First-principles data

Crystal & Space group & Case & Method & Remark & Energy of formation [eV/atom] & experimental value \\
\hline
NaBa2Cu3S5 (sodium barium copper sulfide) & C2/m & - & optB86b-vdW & - & -1.10 & - \\
niobium(III) nitride & Fm-3m & - & PBE0 & - & -1.02 & NbN (hexagonal): formation enthalpy -55.9 kcal/mol (298 K) \\
lanthanum orthoferrite (LaFeO3) & - & - & r2SCAN & - & -2.80 & formation enthalpy -1374 kJ/mol (298 K) \\
lacunar spinel GaV4Se8 & F-43m & - & vdW-DF-cx & - & -0.75 & - \\
tetragonal dimanganese antimonide & - & - & BEEF-vdW & - & -0.01 & formation enthalpy -7.8 kcal/mol, or -0.113 eV/atom (298 K) \\
disodium trititanate & P21/m & - & rev-vdW-DF2 & - & -2.93 & formation enthalpy -3481.9 kJ/mol (monoclinic, 298 K) \\
rutile ZnF2 & P42/mnm & - & PBE & - & -2.29 & formation enthalpy -764.4 kJ/mol (298 K, fluorine bomb calorimetry) \\
beta-MgMoO4 & C2/m & on the r2SCAN structure & RPA & - & -2.38 & formation enthalpy -1400.4 kJ/mol (monoclinic, 298 K) \\
rhombohedral tetraboron carbide & R-3m & - & SCAN & - & -0.05 & formation enthalpy -72 kJ/mol, or -0.149 eV/atom \\
SrBi2O6 (strontium bismuth oxide) & P-31m & - & r2SCAN+D4 & - & -1.54 & - \\
AsSeI & P21/c & - & BEEF-vdW & it relaxed far from the starting structure & -0.17 & - \\
RTA & Pna21 & - & revPBE+D3 & - & -2.07 & - \\
triiron silicide & Fm-3m & - & optB88-vdW & - & -0.26 & formation enthalpy -93.8 kJ/mol (298 K) \\
ruthenia & P42/mnm & - & PBEsol & - & -1.12 & formation enthalpy -72.8 kcal/mol (298 K) \\
orthorhombic calcium dichloride & Pnnm & - & rVV10 & - & -2.64 & formation enthalpy -796 kJ/mol (deformed rutile, 298 K) \\
lithium calcium aluminium fluoride & P-31c & - & PBE+D3 & - & -3.61 & - \\